Simulation summary

We ran PBE on Sn4SiGe3 (space group Pm, monoclinic) and found that its volume is 29.4 Å³/atom.
When AgF (Fm-3m) is measured, the volume is 14.89 Å³/atom (diffraction). We ran PBEsol on rock-salt AgF (space group Fm-3m) and found that its volume is 14.6 Å³/atom.
When TiZr2Ta5Si4 (space group Cmm2, orthorhombic) is calculated with PBEsol, the volume is 16.4 Å³/atom.
As measured, TiO2 (I41/amd) has a volume of 11.35 Å³/atom (298 K, diffraction). When anatase (titanium dioxide) (initial structure: anatase) is calculated with PBEsol, the volume is 11.3 Å³/atom.
As measured, unstrained RuTe2 (Pnnm) has a volume of 22.66 Å³/atom (diffraction). When orthorhombic ruthenium ditelluride (+2.4% axial strain in the [100] direction) is calculated with PBE+rVV10L, the volume is 23.4 Å³/atom.
We ran r2SCAN on MgZn3O4 (space group Cm, monoclinic) and found that its volume is 11.9 Å³/atom.
We ran MACE-MPA-0 (machine-learned potential) on Ti5Al2C3 MAX phase (+3% biaxial strain parallel to (0001)) and found that its volume is 13.7 Å³/atom.
Experimentally, ZnTe (F-43m) has a volume of 28.22 Å³/atom (diffraction). When ZnTe (zinc telluride) (space group P63mc, hexagonal) is calculated with PBE, the volume is 29.8 Å³/atom.
When Lu2ScGa9 (space group P-3m1, trigonal) is calculated with PBE, the volume is 18.4 Å³/atom.
In the lab, unstrained ZrSiS (P4/nmm) shows a volume of 16.86 Å³/atom (diffraction). When ZrSiS (zirconium silicon sulfide) (space group P4/nmm, tetragonal) (-0.8% axial strain in the [100] direction) is calculated with PBE, the volume is 17.1 Å³/atom.
When SnGeTe2 (space group R-3m, rhombohedral) (+1% axial strain in the [11-20] direction) is calculated with PET-OMat-S (machine-learned potential), the volume is 30.0 Å³/atom.
In the lab, Sn (Fd-3m) shows a volume of 34.19 Å³/atom (diffraction). When α-Sn (space group Fd-3m) is calculated with SevenNet-l3i5 (machine-learned potential), the volume is 36.8 Å³/atom.
When B2 AlIr is calculated with PBEsol, the volume is 13.4 Å³/atom.
We ran PBE on TaWO4 (space group Cmmm) (+2% biaxial strain in the (001) plane) and found that its volume is 12.0 Å³/atom.
We ran MACE-MPA-0 (machine-learned potential) on Mg2HgIn2Pb (space group Pm) (-2% biaxial strain in the (010) plane) and found that its volume is 25.2 Å³/atom.
When NbWMoSi6 (space group Fmm2, orthorhombic) (+1.2% biaxial strain parallel to (001)) is calculated with r2SCAN, the volume is 14.1 Å³/atom.
When unstrained BaTiO3 (P4mm) is measured, the volume is 12.81 Å³/atom (298 K, diffraction). We ran PBE on tetragonal barium titanate (space group P4mm, tetragonal) (+0.75% biaxial strain parallel to (001)) and found that its volume is 13.5 Å³/atom.
We ran PET-OMAD-S (machine-learned potential) on SnCSi6 (space group R3m, rhombohedral) and found that its volume is 18.6 Å³/atom.
We ran PET-MAD-S 1.6 (machine-learned potential) on Ge2Si (space group Imm2, orthorhombic) (P = 8 GPa) and found that its volume is 20.0 Å³/atom.
Experimentally, Fe (Im-3m) has a volume of 11.77 Å³/atom (300 K, diffraction). When bcc iron (space group Im-3m, cubic) is calculated with PBE, the volume is 11.4 Å³/atom.
We ran PBEsol on ZnSc2GeO6 (space group P-6m2, hexagonal) and found that its volume is 11.3 Å³/atom.
When TlGeI3 (space group Pm-3m) is calculated with TPSS, the volume is 39.7 Å³/atom.
We ran PET-OMat-S (machine-learned potential) on Ga2NP (space group P3m1) (P3m1 order with 25% unlike pairs) and found that its volume is 16.1 Å³/atom.
When Rb2PtSi2 (space group P-3m1, trigonal) is calculated with LAK, the volume is 41.0 Å³/atom.